DFT results

At the r²SCAN level, Ti2Co3Al (Cmmm) shows a density of states N(E) averaged over approximately EF ± 0.2 eV of 0.325 states/eV per atom, a near-EF spin polarization of 92.56 % and a max. atomic spin moment ms of 1.148 μB.
At the rev-vdW-DF2 level, Nb2MoSe4Te2 (P-6m2) shows a density of states N(E) averaged over approximately EF ± 0.2 eV of 0.793 states/eV per atom.
According to rSCAN, SrAgBi (P-6m2) has a density of states N(E) averaged over approximately EF ± 0.2 eV of 0.168 states/eV per atom and an average Fermi velocity of 3.880 10⁵ m/s.
At the r2SCAN+rVV10 level, Ag5Pt4Ni (Pmmm) (keeping the Co5Pt4Ni lattice) shows a density of states N(E) averaged over approximately EF ± 0.2 eV of 0.632 states/eV per atom.
At the TM level, PtPd5As (P4/mmm) shows a density of states N(E) averaged over approximately EF ± 0.2 eV of 0.644 states/eV per atom.
At the GGA-PBEsol level, CoPt2Cu3 (Pmmm) (under biaxial strain of +1.5% in the (001) plane) shows a density of states N(E) averaged over approximately EF ± 0.2 eV of 0.735 states/eV per atom, a near-EF spin polarization of -48.23 %, a max. atomic spin moment ms of 1.873 μB, a uniaxial magnetocrystalline anisotropy constant Ku (positive for easy axis) of 0.503 MJ/m³, a M_orb for the most magnetic atomic species of 0.023 μB and a ΔE vs. the undeformed cell of 5.854 meV/atom.
According to GGA-PBEsol, Ta4V3 (P6/mmm) has a density of states N(E) averaged over approximately EF ± 0.2 eV of 1.055 states/eV per atom, a GH of 62.84 GPa, a Young's modulus E in the Hill approximation of 171.1 GPa, a C11 of 273.9 GPa, a C12 of 175.0 GPa and a C13 of 153.0 GPa.
According to GGA-PBEsol, Ni2AgCu5 (C2/m) (under biaxial strain of -1% in the (010) plane) (remark: doubtful: the average over energy may be far from the value at the Fermi level itself, and can even change the other way) has a density of states N(E) averaged over approximately EF ± 0.2 eV of 0.549 states/eV per atom.
At the mBEEF level, VRu3 (P63/mmc) shows a density of states N(E) averaged over approximately EF ± 0.2 eV of 1.369 states/eV per atom.
At the HISS level, CaIn2Sb (P4/mmm) shows a density of states N(E) averaged over approximately EF ± 0.2 eV of 0.379 states/eV per atom.
At the r²SCAN level, Lu4ZrAg5 (P4/mmm) (shear strain of +5.4% between the [001] and [110] directions) shows a density of states N(E) averaged over approximately EF ± 0.2 eV of 0.752 states/eV per atom, a ΔE vs. the undeformed cell of 8.056 meV/atom and a shear stress of 2.259 GPa.
According to rev-vdW-DF2, HfAgSi2 (P4/nmm) has a density of states N(E) averaged over approximately EF ± 0.2 eV of 0.404 states/eV per atom.
At the DFT-LDA level, CuAg5Sn2 (Pm) (-0.5% uniaxial strain along [001]) shows a density of states N(E) averaged over approximately EF ± 0.2 eV of 0.273 states/eV per atom.
According to GGA-PBEsol, Co3CuNi4 (Cm) (-3% biaxial strain in the (001) plane) has a density of states N(E) averaged over approximately EF ± 0.2 eV of 1.113 states/eV per atom, a near-EF spin polarization of -70.96 %, a max. atomic spin moment ms of 1.696 μB, a ΔE vs. the undeformed cell of 29.45 meV/atom and a ⟨σ∥⟩ (tension positive) of -15.78 GPa.
At the DFT-LDA level, Sc2HfO (P63/mmc) shows a density of states N(E) averaged over approximately EF ± 0.2 eV of 0.710 states/eV per atom.
According to r²SCAN, La2CoNiCu2Si4 (P4mm) (under biaxial strain of +3% in the (110) plane, other dimensions fixed) (remark: doubtful) has a density of states N(E) averaged over approximately EF ± 0.2 eV of 0.517 states/eV per atom.
At the r²SCAN level, Ta2W3N5 (Amm2) (under biaxial strain of +2% in the (001) plane, other dimensions fixed) shows a density of states N(E) averaged over approximately EF ± 0.2 eV of 0.412 states/eV per atom, a ΔE vs. the undeformed cell of 23.05 meV/atom and a ⟨σ∥⟩ (tension positive) of 17.03 GPa.
According to r2SCAN-L, CoPd (R-3m) (at 10 GPa) has a density of states N(E) averaged over approximately EF ± 0.2 eV of 1.027 states/eV per atom, an average Fermi velocity of 3.668 10⁵ m/s, a near-EF spin polarization of -75.24 % and a max. atomic spin moment ms of 1.915 μB. When Co0.5Pd0.5 (alloy, Fm-3m) at ambient pressure is measured, the ordered moment is 1.97 μB (for Co, magnetic diffuse neutron scattering).
According to GGA-PBEsol, Mn4NbPtC2 (Immm) has a density of states N(E) averaged over approximately EF ± 0.2 eV of 1.002 states/eV per atom, a near-EF spin polarization of -5.60 % and a max. atomic spin moment ms of 0.332 μB.
According to r2SCAN+rVV10, CoNiCl6 (P-31m) (remark: doubtful: the average over energy may be far from the value at the Fermi level itself, and can even change the other way) has a density of states N(E) averaged over approximately EF ± 0.2 eV of 0.463 states/eV per atom.
At the r²SCAN level, Al3MoC4 (R-3m) (keeping the Ti3MoC4 lattice) shows a density of states N(E) averaged over approximately EF ± 0.2 eV of 0.375 states/eV per atom, a GH of 81.34 GPa, a Young's modulus E in the Hill approximation of 213.6 GPa, a C11 of 330.7 GPa, a C12 of 132.6 GPa and a C13 of 96.36 GPa.
According to HSEsol, Pt6CdAl (P4/mmm) (keeping the Pt6InAl lattice) has a density of states N(E) averaged over approximately EF ± 0.2 eV of 0.549 states/eV per atom.
According to vdW-DF, AgCu7 (P-6m2) has a density of states N(E) averaged over approximately EF ± 0.2 eV of 0.289 states/eV per atom.
According to r²SCAN, MnAu3Ga (P21/m) (no spin) has a density of states N(E) averaged over approximately EF ± 0.2 eV of 1.147 states/eV per atom.
According to WC, ZrTiSn2Se2 (P4mm) has a density of states N(E) averaged over approximately EF ± 0.2 eV of 0.419 states/eV per atom.
According to HSE, Ta5WCo4 (P4/mmm) (remark: doubtful: a missing or small moment may come from starting with too little spin, or none) has a density of states N(E) averaged over approximately EF ± 0.2 eV of 0.748 states/eV per atom.
According to HSE, Y2PdMn3Ga4 (P-4m2) has a density of states N(E) averaged over approximately EF ± 0.2 eV of 0.354 states/eV per atom, a near-EF spin polarization of 14.12 % and a max. atomic spin moment ms of 4.353 μB.
According to GGA-PBEsol, ZrNbMnFe (F-43m) has a density of states N(E) averaged over approximately EF ± 0.2 eV of 0.508 states/eV per atom, an average Fermi velocity of 2.648 10⁵ m/s, a GH of 76.05 GPa, a Young's modulus E in the Hill approximation of 203.0 GPa, a C11 of 381.0 GPa and a C12 of 116.7 GPa.
At the DFT-LDA level, CoNiGeSi3 (R3m) shows a density of states N(E) averaged over approximately EF ± 0.2 eV of 0.194 states/eV per atom.
According to HSE, InGa2 (I4/mmm) (keeping the InSn2 lattice) (remark: doubtful: it relaxed to a cell whose proportions differ from the given one's by over 8%) has a density of states N(E) averaged over approximately EF ± 0.2 eV of 0.445 states/eV per atom, an average Fermi velocity of 8.650 10⁵ m/s, a C11 of 14.77 GPa, a C12 of 3.45 GPa, a C13 of 3.78 GPa and a C33 of 9.43 GPa.
At the GGA-PBEsol level, Mn4SnC2As (P-6m2) (remark: not the ground state) shows a density of states N(E) averaged over approximately EF ± 0.2 eV of 0.601 states/eV per atom, a near-EF spin polarization of -43.42 %, a max. atomic spin moment ms of 1.905 μB, an E_MAE (easy axis > 0) of -0.028 meV/atom, a uniaxial magnetocrystalline anisotropy constant Ku (positive for easy axis) of -0.393 MJ/m³ and a M_orb for the most magnetic atomic species of 0.006 μB.
According to GGA-PBEsol, Ti5Pd2 (I4/mmm) has a density of states N(E) averaged over approximately EF ± 0.2 eV of 1.153 states/eV per atom.